First-principles data

Calculations on Al2InScN4 (space group R-3m) with SOGGA (remark: without LO-TO splitting) yield a highest phonon wavenumber at q = 0 (without LO–TO splitting) of 720 cm^-1.

Calculations on Zn4Ni3Hf (space group I4/mmm) (keeping the HfTi3Zn4 lattice) with HSE (remark: doubtful; without LO-TO splitting) yield a highest phonon wavenumber at q = 0 (without LO–TO splitting) of 209 cm^-1.

Calculations on AlSc2N3 (space group I4/mmm) (at 3 gigapascals) with r²SCAN (remark: without LO-TO splitting) yield a highest phonon wavenumber at q = 0 (without LO–TO splitting) of 750 cm^-1.

With MACE-MPA-0 (machine-learned potential), we obtain for MoSi2-type AlAu2 (-0.5% equibiaxial strain in (001)) (remark: without LO-TO splitting) a highest phonon wavenumber at q = 0 (without LO–TO splitting) of 176 cm^-1.

Calculations on InTaO4 (space group I41/a) with HISS (remark: without LO-TO splitting) yield a highest phonon wavenumber at q = 0 (without LO–TO splitting) of 835 cm^-1. Measurements on InTaO4 (P2/c) find a highest zone-centre phonon of 829 cm⁻¹ (powder, Raman scattering).

Calculations on V3S2Se4 (space group P-3m1) (keeping the Sn3S2Se4 lattice) with r²SCAN+D3(BJ) (remark: without LO-TO splitting) yield a highest phonon wavenumber at q = 0 (without LO–TO splitting) of 241 cm^-1.

With vdW-DF-cx, we obtain for CaCu2In (space group P4/mmm) (remark: without LO-TO splitting) a highest phonon wavenumber at q = 0 (without LO–TO splitting) of 228 cm^-1.

With GGA-PBEsol, we obtain for GaAl2CuLa (space group I4mm) (-1.5% equibiaxial strain in (001)) (remark: without LO-TO splitting) a highest phonon wavenumber at q = 0 (without LO–TO splitting) of 304 cm^-1.

With GGA-PBEsol, we obtain for InTl2CsBr4 (space group P2/m) (remark: without LO-TO splitting) a highest phonon wavenumber at q = 0 (without LO–TO splitting) of 102 cm^-1.

With SevenNet-0 (machine-learned potential), we obtain for ScNi4Ga (space group F-43m) (remark: without LO-TO splitting) a highest phonon wavenumber at q = 0 (without LO–TO splitting) of 348 cm^-1.

Calculations on V4CuZn (space group P4/mmm) with PET-OMat-S (machine-learned potential) (remark: without LO-TO splitting) yield a highest phonon wavenumber at q = 0 (without LO–TO splitting) of 275 cm^-1.

With PET-OMAD-S (machine-learned potential), we obtain for InAl2Sb3 (space group I-4m2) (remark: without LO-TO splitting) a highest phonon wavenumber at q = 0 (without LO–TO splitting) of 323 cm^-1.